Simulation summary

Compound  Space group  System  lab value  Method  Remark  Result
Sn  Fm-3m  -  -  PBE+rVV10L  -  elastic constant C44 17.13 GPa
Sr2MgReO6  Fm-3m  -  -  DFT (r2SCAN)  -  elastic constant C44 82.20 GPa; largest spin moment on one atom 0.464 μB
MgGeO$_{3}$  R32  -  MgGeO3 (ilmenite structure, R-3): longitudinal speed of sound = 7.97 km/s (polycrystal), transverse speed of sound = 4.21 km/s (polycrystal)  MACE-MPA-0 (machine-learned potential)  -  elastic constant C44 90.81 GPa; Poisson's ratio (Hill average) 0.264; longitudinal speed of sound in a polycrystal 7.746 km/s; transverse speed of sound in a polycrystal 4.389 km/s; elastic Debye temperature 674.0 K
Mn$_{2}$GaAl$_{2}$Ge  P4mm  -  -  MACE-MPA-0 (machine-learned potential)  -  elastic constant C44 34.36 GPa
TiWAl  P-6m2  -  -  DFT-PBEsol  -  elastic constant C44 -3.21 GPa
2H-Si  -  -  -  Tersoff (force field)  -  elastic constant C44 45.39 GPa
Pd  Fm-3m  -  C44 = 71.7 GPa (single crystal, 300 K, adiabatic), Poisson's ratio = 0.393 (polycrystal, 291 K, cast), longitudinal speed of sound = 4540 m/s (fcc, 293 K), transverse speed of sound = 1900 m/s (fcc), Debye temperature = 275 K  DFT-PBEsol  -  elastic constant C44 77.35 GPa; Poisson's ratio (Hill average) 0.379; longitudinal speed of sound in a polycrystal 4.754 km/s; transverse speed of sound in a polycrystal 2.098 km/s; elastic Debye temperature 288.8 K
Fe$_{4}$PtNi$_{3}$  I4/mmm  -  -  PET-OMat-S (machine-learned potential)  -  elastic constant C44 124.6 GPa
NiRu  P4/mmm  using the NiFe cell parameters  -  MACE-MPA-0 (machine-learned potential)  -  elastic constant C44 228.2 GPa; Poisson's ratio (Hill average) 0.341; longitudinal speed of sound in a polycrystal 7.912 km/s; transverse speed of sound in a polycrystal 3.886 km/s; elastic Debye temperature 577.5 K
HfSiC$_{2}$  P6$_{3}$mc  -  -  PET-OMAD-S (machine-learned potential)  -  elastic constant C44 28.69 GPa; Poisson's ratio (Hill average) 0.347; longitudinal speed of sound in a polycrystal 5.721 km/s; transverse speed of sound in a polycrystal 2.769 km/s; elastic Debye temperature 393.4 K
LiPd$_{2}$Mg  Fm-3m  -  -  DFT (r2SCAN)  -  elastic constant C44 52.65 GPa; Poisson's ratio (Hill average) 0.317; longitudinal speed of sound in a polycrystal 4.535 km/s; transverse speed of sound in a polycrystal 2.348 km/s; elastic Debye temperature 320.9 K
Zn$_{2}$HfGeO$_{6}$  R3  -  -  MACE-MPA-0 (machine-learned potential)  -  elastic constant C44 84.43 GPa; Poisson's ratio (Hill average) 0.279; longitudinal speed of sound in a polycrystal 6.191 km/s; transverse speed of sound in a polycrystal 3.430 km/s; elastic Debye temperature 513.0 K
Cd$_{4}$HgTe$_{5}$  R3m  -  -  Stillinger-Weber (force field)  -  elastic constant C44 16.98 GPa; Poisson's ratio (Hill average) 0.308; longitudinal speed of sound in a polycrystal 3.272 km/s; transverse speed of sound in a polycrystal 1.724 km/s; elastic Debye temperature 177.2 K
rutile TiO$_{2}$  -  -  C44 = 125 GPa (rutile, single crystal, 293 K), Poisson's ratio = 0.277 (rutile, single crystal, 298 K, Hill average from single-crystal constants, ultrasonic pulse), longitudinal speed of sound = 9.26 km/s (Voigt-Reuss-Hill average of measured elastic constants), transverse speed of sound = 5.04 km/s (rutile, isotropic polycrystalline average), Debye temperature = 760 K (rutile)  MACE-MPA-0 (machine-learned potential)  -  elastic constant C44 108.9 GPa; Poisson's ratio (Hill average) 0.278; longitudinal speed of sound in a polycrystal 9.019 km/s; transverse speed of sound in a polycrystal 5.003 km/s; elastic Debye temperature 753.4 K
In4Ga3As7  R3m  -  -  DFT-PBEsol  doubtful  elastic constant C44 27.26 GPa; Poisson's ratio (Hill average) 0.303; Vickers hardness (empirical estimate) 4.091 GPa; longitudinal speed of sound in a polycrystal 4.184 km/s; transverse speed of sound in a polycrystal 2.224 km/s; elastic Debye temperature 250.3 K
Ga4Al2P3As3  P-4m2  -  -  SevenNet-0 (machine-learned potential)  -  elastic constant C44 38.20 GPa; Poisson's ratio (Hill average) 0.309; Vickers hardness (empirical estimate) 4.803 GPa; longitudinal speed of sound in a polycrystal 5.317 km/s; transverse speed of sound in a polycrystal 2.798 km/s; elastic Debye temperature 331.6 K
MnFe$_{2}$Co$_{2}$Ni$_{7}$  P-4m2  -  -  MACE-MPA-0 (machine-learned potential)  -  elastic constant C44 132.7 GPa; Poisson's ratio (Hill average) 0.278; longitudinal speed of sound in a polycrystal 6.178 km/s; transverse speed of sound in a polycrystal 3.424 km/s; elastic Debye temperature 506.3 K
InGa$_{2}$PAs$_{2}$  I-4m2  -  -  MACE-MPA-0 (machine-learned potential)  -  elastic constant C44 41.51 GPa; Poisson's ratio (Hill average) 0.293; Vickers hardness (empirical estimate) 4.607 GPa; longitudinal speed of sound in a polycrystal 4.617 km/s; transverse speed of sound in a polycrystal 2.496 km/s; elastic Debye temperature 285.2 K
InBP$_{2}$  R3m  -  -  PET-OMat-S (machine-learned potential)  -  elastic constant C44 49.75 GPa
Ba$_{2}$TiRuO$_{6}$  P4/mmm  -  -  SevenNet-0 (machine-learned potential)  -  elastic constant C44 82.18 GPa; Poisson's ratio (Hill average) 0.285; longitudinal speed of sound in a polycrystal 6.176 km/s; transverse speed of sound in a polycrystal 3.384 km/s; elastic Debye temperature 474.8 K
wurtzite CdS  -  -  C44 = 15 GPa (wurtzite, 300 K), Poisson's ratio = 0.364 (isotropic average of measured elastic constants), longitudinal speed of sound = 4.24 km/s (wurtzite), transverse speed of sound = 1800 m/s (hexagonal, point group 6mm, single crystal, shear mode), Debye temperature = 215 K (hexagonal)  PET-MAD-S 1.6 (machine-learned potential)  -  elastic constant C44 12.49 GPa; Poisson's ratio (Hill average) 0.387; longitudinal speed of sound in a polycrystal 4.142 km/s; transverse speed of sound in a polycrystal 1.777 km/s; elastic Debye temperature 203.5 K
InGaAlP3  P3m1  -  -  MACE-MPA-0 (machine-learned potential)  -  elastic constant C44 33.33 GPa; Poisson's ratio (Hill average) 0.296; Vickers hardness (empirical estimate) 5.720 GPa; longitudinal speed of sound in a polycrystal 5.928 km/s; transverse speed of sound in a polycrystal 3.193 km/s; elastic Debye temperature 374.9 K
PbGe$_{7}$  P3m1  -  -  PET-OMAD-S (machine-learned potential)  -  elastic constant C44 22.44 GPa
GaAl$_{2}$PAs$_{2}$  I-4m2  -  -  PET-MAD-S 1.6 (machine-learned potential)  -  elastic constant C44 54.78 GPa
W$_{2}$NbCN$_{2}$  P3m1  -  -  PET-OMAD-S (machine-learned potential)  -  elastic constant C44 162.1 GPa; Poisson's ratio (Hill average) 0.277; longitudinal speed of sound in a polycrystal 6.558 km/s; transverse speed of sound in a polycrystal 3.643 km/s; elastic Debye temperature 553.4 K
Na  Im-3m  -  C44 = 4.2 GPa (300 K), Poisson's ratio = 0.32 (polycrystal)  DFT-PBEsol  -  elastic constant C44 6.37 GPa; Poisson's ratio (Hill average) 0.341
RuNiSi$_{4}$  P4/mmm  -  -  MACE-MPA-0 (machine-learned potential)  doubtful: it relaxed to a cell whose proportions differ from the given one's by over 8%  elastic constant C44 39.35 GPa; Poisson's ratio (Hill average) 0.423; longitudinal speed of sound in a polycrystal 6.230 km/s; transverse speed of sound in a polycrystal 2.269 km/s; elastic Debye temperature 315.6 K
Mg8SSe4Te3  P3m1  -  -  PET-OMat-S (machine-learned potential)  -  elastic constant C44 11.85 GPa; Poisson's ratio (Hill average) 0.349; longitudinal speed of sound in a polycrystal 4.190 km/s; transverse speed of sound in a polycrystal 2.017 km/s; elastic Debye temperature 219.5 K
AuScO$_{2}$  R-3m  -  -  PET-OMAD-S (machine-learned potential)  -  elastic constant C44 14.42 GPa; Poisson's ratio (Hill average) 0.381
SnSi$_{2}$  P-3m1  -  -  PET-OMAD-S (machine-learned potential)  -  elastic constant C44 29.30 GPa
GaP  P6$_{3}$mc  using the InP cell parameters  unstrained GaP (F-43m): longitudinal speed of sound = 6.32 km/s (298 K), transverse speed of sound = 3.75 km/s, Debye temperature = 446 K (300 K); unstrained GaP (zincblende, F-43m): Poisson's ratio = 0.307  DFT-PBE  doubtful  elastic constant C44 29.78 GPa; Poisson's ratio (Hill average) -0.045; longitudinal speed of sound in a polycrystal 4.422 km/s; transverse speed of sound in a polycrystal 3.194 km/s; elastic Debye temperature 344.9 K
Cr$_{6}$PSb$_{5}$  R32  -  -  SevenNet-l3i5 (machine-learned potential)  -  elastic constant C44 53.71 GPa